DFT results

- monoclinic CaLaN₄ (C2): r²SCAN+SOC N(E) within ~0.4 eV of E_F 0.453 states/eV per atom
- tetragonal WRuNi₂ (I-4m2): r²SCAN+rVV10 ΔE_f -0.02 eV/atom
- rhombohedral In₂S₂Se (R-3m): rVV10 (remark: doubtful: the gap is so narrow that the bands may be crossed or inverted) theoretical band gap 0.11 eV
- YMn2Ge2 (Fmmm): GGA-PBEsol N(E) within ~0.4 eV of E_F 0.592 states/eV per atom, spin polarization near the Fermi level -16.05 %, highest spin magnetic moment among all atomic sites 1.999 Bohr magnetons [experiment: YMn2Ge2 (I4/mmm): ordered moment = 2.23 μB (for Mn, 2 K, neutron powder diffraction)]
- cubic MgHfPtPd(110) slab (F-43m), d_slab = 9.1 Å: r²SCAN+SOC theoretical band gap 0.00 eV
- D022 NbPd₃, Sr dopant on a Nb site (SrNb), 1 of 9 replaced: HSE N(E) within ~0.4 eV of E_F 0.328 states/eV per atom
- tetragonal MgCr₂Te₄ (I4₁/amd), Zn dopant on a Cr site (ZnCr), 1 of 8 replaced: optB86b-vdW+U (remark: doubtful: the moment doesn't fit the electron count, so bands are partly filled on this k-mesh) net spin magnetization integrated over the cell 20.78 Bohr magnetons, highest spin magnetic moment among all atomic sites 3.450 Bohr magnetons
- monoclinic LiPbBr₃ (P2₁/m), Cu dopant on a Pb site (CuPb), 1 of 6 replaced: GGA-PBEsol (remark: doubtful: it relaxed to a cell whose proportions differ from the given one's by over 8%) substitutional energy 2.28 eV
- tetragonal BeAg₂SnS₄(100) slab (I-4), d_slab = 5.6 Å: r²SCAN+D3(BJ) (remark: doubtful: it includes the strain energy of another functional's geometry) γ_surf 0.79 J/m2
- cubic NaCaP (F-43m): r²SCAN+D3(BJ) conduction-band effective mass 0.66 m_0
- orthorhombic MgPd₂As (Pnma), neutral Mg on the As site (MgAs), 32-atom simulation cell: r²SCAN average outward relaxation of the first-neighbor shell around the defect 0.067 Å, maximum host-atom displacement Δr_max 0.272 Å
- triclinic In₂Al₅GeSb₆ (P1), two solute atoms near each other: PET-OMat-S+D3(BJ) (machine-learned potential) pair interaction energy (negative = attractive) 0.309 eV